First-principles data

Formula, Symmetry, System, Theory, Remark, ω_max(Γ) [1/cm], experimental value
LaLuO3, "P-6m2, hexagonal", -, PET-MAD-S 1.6 (machine-learned potential), without LO-TO splitting, 639, -
Zn2OSe, "P3m1, trigonal", P = 1 GPa, LDA, without LO-TO splitting, 489, -
As2Se3, "P-3m1, trigonal", "under biaxial strain of +2.4% in the (0001) plane, other dimensions fixed", SevenNet-l3i5+D3(BJ) (machine-learned potential), without LO-TO splitting, 256, -
Ba4AgAs, P2/m, -, vdW-DF2, without LO-TO splitting, 123, -
Pt3Ni2Au, "P4/mmm, tetragonal", P = 5 GPa, EAM (force field), without LO-TO splitting, 243, -
pyrite PtN2, -, (001)-plane biaxial strain: +0.8%, PBEsol, without LO-TO splitting, 901, unstrained PtN2 (Pa-3): highest zone-centre phonon = 891 cm⁻¹ (Raman)
AsF3, "Pna21, orthorhombic", P = 1.5 GPa, PET-MAD-S 1.6+D3(BJ) (machine-learned potential), without LO-TO splitting, 688, -
NiAs-type CrTe, -, -, r2SCAN, without LO-TO splitting, 204, -